Calculated properties

MS-B86bl run on AgCo3Al4 [P4/mmm] finished: electronic density of states near the Fermi level (within about 0.2 eV) = 0.440 states/eV per atom
PET-MAD-S 1.6 (machine-learned potential) run on AgCuSe [P63/mmc] finished: V/N = 18.2 Å³ per atom; vs expt.: AgCuSe (Pmmn): volume = 17.57 Å³/atom (diffraction)
DFT (r2SCAN) run on V2MoSi2 [P4/mbm] finished: single-crystal elastic constant C33 = 298.9 GPa, single-crystal elastic constant C44 = 139.6 GPa, VRH Poisson's ratio = 0.252, longitudinal sound velocity v_l (polycrystalline) = 7.793 km/s, v_t (polycrystal) = 4.486 km/s, elastic-constant Debye temperature T_D = 624.3 K
DFT-PBEsol run on inverse Heusler Ti2FeGa finished: electronic density of states near the Fermi level (within about 0.2 eV) = 1.635 states/eV per atom, average electron speed at the Fermi level = 1.538 10⁵ m/s, shear modulus (VRH average) = 26.10 GPa, Young's modulus E in the Hill approximation = 74.31 GPa, single-crystal elastic constant C11 = 172.8 GPa, single-crystal elastic constant C12 = 156.1 GPa